Experiment gives unstrained B (α-rhombohedral, R-3m) a = 4.908, c = 12.567 Å. Experiment gives unstrained B (β, R-3m) a density of 2.3 g/cm³. Within PBEsol, alpha-B (R-3m) (-0.8% biaxial strain in the (10-10) plane) is found to have a lattice parameter c of 12.40 Å, a calculated density of 2.541 g/cm3, an avg. NN distance rNN of 1.713 Å, a shortest B–X distance (X in the first shell) of 1.655 Å, a distance from boron to the furthest atom in its first coordination sphere of 1.992 Å and a (101̄0) out-of-plane strain of 0.271 %.

Within r²SCAN, Hf3ZrO8 (P-4m2) (+1% biaxial strain in the (100) plane) is found to have a lattice parameter c of 10.48 Å, a calculated density of 9.357 g/cm3, an avg. NN distance rNN of 2.053 Å, a shortest O–X distance (X in the first shell) of 2.044 Å, a distance from oxygen to the furthest atom in its first coordination sphere of 2.074 Å and a (100) out-of-plane strain of -0.775 %.

When unstrained CeGa6Pd (P4/mmm) is measured, a = 4.35, c = 7.922 Å (single crystal, single-crystal X-ray diffraction). Within r²SCAN, CeGa₆Pd (P4/mmm) (-2% isotropic strain within the (100) plane) is found to have a lattice parameter c of 7.651 Å, a calculated density of 7.623 g/cm3, an avg. NN distance rNN of 2.571 Å, a shortest Pd–X distance (X in the first shell) of 2.528 Å, a distance from palladium to the furthest atom in its first coordination sphere of 2.576 Å and a (100) out-of-plane strain of 2.278 %.

NiPtSi₂ (P4mm) (uniaxial strain ε = +2% along [100]) was studied in r²SCAN, where its lattice parameter c equals 4.827 Å, its calculated density equals 9.814 g/cm3, its avg. NN distance rNN equals 2.345 Å, its shortest Ni–X distance (X in the first shell) equals 2.295 Å, its distance from nickel to the furthest atom in its first coordination sphere equals 2.835 Å and its mean transverse normal strain equals -0.800 %.

Within PBEsol, ordered Ga₀.₅Al₀.₅P (P4̄m2) (-0.8% isotropic strain within the (100) plane) is found to have a lattice parameter c of 5.406 Å, a calculated density of 3.282 g/cm3, an avg. NN distance rNN of 2.349 Å, a shortest Ga–X distance (X in the first shell) of 2.348 Å, a distance from gallium to the furthest atom in its first coordination sphere of 2.356 Å and a (100) out-of-plane strain of 0.502 %.

Within r²SCAN, ordered Ba₀.₅Ca₀.₅Hf₀.₅Zr₀.₅O₃ (I4̄) (+1% isotropic strain within the (100) plane) is found to have a lattice parameter c of 8.428 Å, a calculated density of 6.452 g/cm3, an avg. NN distance rNN of 2.197 Å, a shortest Hf–X distance (X in the first shell) of 2.078 Å, a distance from hafnium to the furthest atom in its first coordination sphere of 2.095 Å and a (100) out-of-plane strain of -0.740 %.

Within PBE+D3(BJ), ReSe₄W (P6̄m2) (at 0.5 GPa) (remark: doubtful) is found to have a lattice parameter c of 12.61 Å.

Within r²SCAN, AlInO₆Zn₃ (R3m) (-0.5% isotropic strain within the (0001) plane) (remark: doubtful: two programs disagree under PBEsol) is found to have a lattice parameter c of 41.54 Å.